Simulation summary

Formula; Symmetry; Functional; Result; experiment
cubic Laves phase GdFe2; -; PBE+D3; cell volume per atom 15.3 Å3/atom; -
413 MAX phase AlTi4N3; -; OFR2; "polycrystalline shear modulus G 162 GPa; E (polycrystalline average) 387 GPa; Poisson's ratio of a randomly oriented polycrystal 0.198; C11 434 GPa; C12 111 GPa; C13 111 GPa"; shear modulus 127 GPa (polycrystal, under 1 vol% TiN), Young's modulus 310 GPa (polycrystal, under 1 vol% TiN), Poisson's ratio 0.22
γ-Si3N4; -; OFR2; a 7.762 Å; a = 7.734 Å (γ (cubic spinel), synchrotron radiation)
marcasite-type RuSb2; Pnnm; vdW-DF2; cell volume per atom 24.3 Å3/atom; volume 21.05 Å³/atom (diffraction)
tetrahedrite Cu12Sb4S13; -; DFT-r2SCAN; a 10.301 Å; a = 10.34 Å (tetrahedrite)
rock-salt LaTe; Fm-3m; BEEF-vdW; formation energy from the elements -1.57 eV/atom; formation enthalpy -279.2 kJ/mol (298 K, Knudsen effusion mass spectrometry)
tetragonal Fe2B; I4/mcm; BEEF-vdW, with its ensemble's spread; formation energy from the elements -0.28 eV/atom; formation enthalpy -71.13 kJ/mol, or -0.2457 eV/atom (298 K)
CsCl-type ScPt; -; r²SCAN0; a 3.277 Å; a = 3.268 Å (CsCl type)
chalcopyrite CuAlS2; I-42d; r²SCAN+D4; "polycrystalline shear modulus G 38.2 GPa; E (polycrystalline average) 101 GPa; Poisson's ratio of a randomly oriented polycrystal 0.316; C11 121 GPa; C12 72.9 GPa; C13 76.7 GPa"; -
HfAu2; I4/mmm; r²SCAN, corrected for spin-orbit coupling; formation energy from the elements -0.63 eV/atom; -
Ba3Ho2P4S16; Pbcn; BEEF-vdW; "a 19.490 Å; b-axis lattice constant 10.450 Å; cell length c 12.809 Å"; a = 19.088, b = 10.248, c = 12.565 Å (293 K, diffraction, on the paper's own axes)
TiAu2; I4/mmm; revPBE+D3; cell volume per atom 16.2 Å3/atom; volume 16.74 Å³/atom (diffraction)